DFT results

## Ga5AlN5As [P3m1]
r²SCAN results
lattice parameter a: 3.288 Å
unit-cell parameter c: 16.46 Å
crystal density: 5.609 g/cc
mean NN distance: 1.974 Å

## LaAuGa6 [P4/mmm]
r²SCAN results
lattice parameter a: 4.519 Å
unit-cell parameter c: 7.710 Å
crystal density: 7.955 g/cc
mean NN distance: 2.655 Å
minimum distance from La to its nearest neighbors: 3.363 Å
longest La bond length in the first coordination shell: 3.418 Å

## SrCo2Sn2 [I4/mmm]
r²SCAN results
lattice parameter a: 4.292 Å
unit-cell parameter c: 11.37 Å
crystal density: 7.026 g/cc
mean NN distance: 2.680 Å

## CdPdAu6 [I4/mmm], 6 GPa
r²SCAN results
lattice parameter a: 4.031 Å
unit-cell parameter c: 16.50 Å
crystal density: 17.35 g/cc
mean NN distance: 2.851 Å
minimum distance from Cd to its nearest neighbors: 2.851 Å
longest Cd bond length in the first coordination shell: 2.864 Å

## LiCo2Si [Fm-3m]
PBEsol results
lattice parameter a: 5.404 Å
crystal density: 6.436 g/cc
mean NN distance: 2.340 Å

## BeAg2TiSe4 [I-4], 2 GPa
r²SCAN results
lattice parameter a: 5.801 Å
unit-cell parameter c: 10.75 Å
crystal density: 5.403 g/cc
mean NN distance: 2.338 Å
minimum distance from Se to its nearest neighbors: 2.212 Å
longest Se bond length in the first coordination shell: 2.636 Å

## KSbS2 [C2/c], uniaxially strained by -0.75% along [010]
r²SCAN results
lattice parameter a: 8.891 Å
unit-cell parameter b: 9.132 Å
unit-cell parameter c: 6.908 Å
crystal density: 3.142 g/cc
mean NN distance: 2.634 Å
minimum distance from S to its nearest neighbors: 2.438 Å
lab value: KSbS2 (C2/c): a = 8.75, b = 8.98, c = 6.84 Å (on the paper's own axes); unstrained KSbS2 (C2/c): density 3.19 g/cm³ (direct density measurement)

## MgGe2 [R-3m]
r²SCAN results
lattice parameter a: 3.926 Å
unit-cell parameter c: 14.00 Å
crystal density: 4.520 g/cc
mean NN distance: 2.652 Å
average distance from Mg to its 8 nearest neighbors: 2.878 Å

## TiCr5 [C2/m]
r²SCAN results
lattice parameter a: 8.681 Å
unit-cell parameter b: 4.064 Å
unit-cell parameter c: 4.985 Å
crystal density: 7.093 g/cc
mean NN distance: 2.465 Å
∠(a, c) of the conventional cell: 125.0 °

## La5Ga [Cmmm]
r²SCAN results
lattice parameter a: 5.035 Å
unit-cell parameter c: 4.733 Å
crystal density: 6.545 g/cc
mean NN distance: 3.409 Å

## IrRh3 [Cmmm]
r²SCAN results
lattice parameter a: 5.389 Å
unit-cell parameter b: 7.624 Å
unit-cell parameter c: 2.693 Å
crystal density: 15.04 g/cc
mean NN distance: 2.693 Å

## Ga2AlInAs3Sb [Cm], (100) in-plane biaxial strain of -1%
r²SCAN results
lattice parameter a: 8.331 Å
unit-cell parameter b: 8.261 Å
unit-cell parameter c: 7.126 Å
crystal density: 5.167 g/cc
mean NN distance: 2.490 Å
minimum distance from Al to its nearest neighbors: 2.440 Å

## Sc4C3 [I-43d]
r²SCAN results
lattice parameter a: 7.203 Å
crystal density: 3.837 g/cc
mean NN distance: 2.251 Å
average distance from C to its 4 nearest neighbors: 2.251 Å
lab value: a = 7.208 Å (cubic, anti-Th3P4 type, metal-rich side, in equilibrium with Sc2C, diffraction)

## AgInSn [Cm]
PBEsol results
lattice parameter a: 11.20 Å
unit-cell parameter b: 4.065 Å
unit-cell parameter c: 3.042 Å
crystal density: 8.391 g/cc
mean NN distance: 3.010 Å
∠(a, c) of the conventional cell: 102.7 °

## Cr2Mn [Cmcm]
r²SCAN results
lattice parameter a: 2.808 Å
unit-cell parameter b: 11.88 Å
unit-cell parameter c: 3.976 Å
crystal density: 7.963 g/cc
mean NN distance: 2.399 Å
minimum distance from Mn to its nearest neighbors: 2.420 Å

## SrInN [P4/nmm]
r²SCAN results
lattice parameter a: 3.878 Å
unit-cell parameter c: 8.309 Å
crystal density: 5.752 g/cc
mean NN distance: 2.229 Å
average distance from Sr to its 5 nearest neighbors: 2.708 Å